Computed values

In4Bi (P-3m1, No. 164), under uniaxial strain of +0.8% in the [1-100] direction / MACE-MPA-0 (machine-learned potential) / minimum optical phonon frequency ω_min at the Γ point (imaginary modes negative): 11.84 1/cm
Ta5Mo (P4/mmm, No. 123) / DFT (PBEsol) / minimum optical phonon frequency ω_min at the Γ point (imaginary modes negative): 52.34 1/cm
PtSnTe3S (P3m1, No. 156) / r2SCAN+D3(BJ) / minimum optical phonon frequency ω_min at the Γ point (imaginary modes negative): 28.32 1/cm
Sr2ScO4 (I4/mmm, No. 139) / DFT (PBEsol) / minimum optical phonon frequency ω_min at the Γ point (imaginary modes negative): 66.87 1/cm
alpha-LiIO3, external pressure of 2.5 GPa / DFT (PBEsol) / minimum optical phonon frequency ω_min at the Γ point (imaginary modes negative): 133.9 1/cm / direction-averaged lattice contribution to the thermal conductivity at 300 K: 3.495 W/mK / κ_ph(300 K) perpendicular to the c axis: 3.273 W/mK / κ_ph ∥ c at 300 K: 3.941 W/mK / Tr(κ_L)/3 at 300 K with zero isotopic mass variance: 3.501 W/mK [experimental value: LiIO3 (P63) at ambient pressure: thermal conductivity = 0.65 W/(m K) (along c, 300 K), thermal conductivity = 1.27 W/(m K) (in the basal plane, 298 K), thermal conductivity = 0.65 W/(m K) (along c, 298 K)]
TiSi2C3 (Pmm2) / PET-OMAD-S (machine-learned potential) / minimum optical phonon frequency ω_min at the Γ point (imaginary modes negative): 126.5 1/cm
Pt2Au (I4/mmm) / DFT (PBEsol) / minimum optical phonon frequency ω_min at the Γ point (imaginary modes negative): 86.58 1/cm
Ag2CdPbO4 (I-42m, No. 121) / SevenNet-0 (machine-learned potential) / minimum optical phonon frequency ω_min at the Γ point (imaginary modes negative): 40.45 1/cm